DFT results

Calculations on CaScSe2 (P4/nmm, no. 129) with DFT-r2SCAN yield a mean atomic volume of 23.0 Å^3/atom.

With r²SCAN+rVV10, we obtain for Tl3Cu3Ta2S8 (C2) a mean atomic volume of 23.8 Å^3/atom.

With r²SCAN+rVV10, we obtain for C15H14Cl2FNO3 (P-1) a mean atomic volume of 10.3 Å^3/atom.

With DFT-r2SCAN, we obtain for ZrTa8Nb2 (C2/m, no. 12) a mean atomic volume of 18.4 Å^3/atom.

With DFT-r2SCAN, we obtain for Sr2Ir3Sb4 (Fmmm, no. 69) a mean atomic volume of 24.0 Å^3/atom.

With DFT-r2SCAN, we obtain for BaCu2GeS4 (I222, no. 23) a mean atomic volume of 23.0 Å^3/atom. In experiments on BaCu2GeS4 (P31), the volume is 21.65 Å³/atom (diffraction).

Calculations on LaPdZnSi2 (I-4m2, no. 119) with DFT-r2SCAN yield a mean atomic volume of 18.2 Å^3/atom.

With DFT-r2SCAN, we obtain for SrPd9Ga3 (C2/m, no. 12) a mean atomic volume of 16.2 Å^3/atom.

With DFT-r2SCAN, we obtain for Sr6AgIn3 (P21/m, no. 11) a mean atomic volume of 35.5 Å^3/atom.

With DFT-r2SCAN, we obtain for ordered Ta1.5Nb1.5B2 (Amm2, no. 38) a mean atomic volume of 12.6 Å^3/atom.

With r²SCAN+rVV10, we obtain for La6TcBr10 (P-1, no. 2) a mean atomic volume of 35.3 Å^3/atom.

Calculations on Eu3Ir4Ge4 (I-43m, no. 217) with DFT-r2SCAN yield a mean atomic volume of 20.3 Å^3/atom.

Calculations on Ba2SrSb2 (P4/mbm, no. 127) with r²SCAN+rVV10 yield a mean atomic volume of 39.8 Å^3/atom.

Calculations on Ag3FePd3O8 (C2/m, no. 12) with r²SCAN+U yield a mean atomic volume of 13.8 Å^3/atom.

Calculations on TcBr2 (C2/m, no. 12) with r²SCAN+rVV10 yield a mean atomic volume of 26.9 Å^3/atom.

With DFT-r2SCAN, we obtain for La3Fe (Pnma, no. 62) a mean atomic volume of 30.8 Å^3/atom.

With DFT-r2SCAN, we obtain for Li3LaSm2Se6 (C2/m) a mean atomic volume of 24.9 Å^3/atom.

Calculations on GaCr2VO6 (R3, no. 146) with r²SCAN+U yield a mean atomic volume of 9.8 Å^3/atom.

Calculations on Cs2WBr6 (Fm-3m, no. 225) with r²SCAN+U+rVV10 yield a mean atomic volume of 33.8 Å^3/atom. In the lab, it shows a volume of 34.34 Å³/atom (diffraction).

Calculations on Mo4Fe2N (Fd-3m, no. 227) with DFT-r2SCAN yield a mean atomic volume of 12.9 Å^3/atom.

Calculations on Sc3FeRu4 (P4/mmm, no. 123) with DFT-r2SCAN yield a mean atomic volume of 15.5 Å^3/atom.

Calculations on RbNiCrF6 (P312, no. 149) with r²SCAN+U yield a mean atomic volume of 16.1 Å^3/atom.

With DFT-r2SCAN, we obtain for SrLaMg2Co (P4/mmm, no. 123) a mean atomic volume of 28.3 Å^3/atom.

Calculations on Na4CoO3 (Cc, no. 9) with r²SCAN+U yield a mean atomic volume of 14.5 Å^3/atom. When Na4CoO3 (Cc) is measured, the volume is 14.67 Å³/atom (diffraction).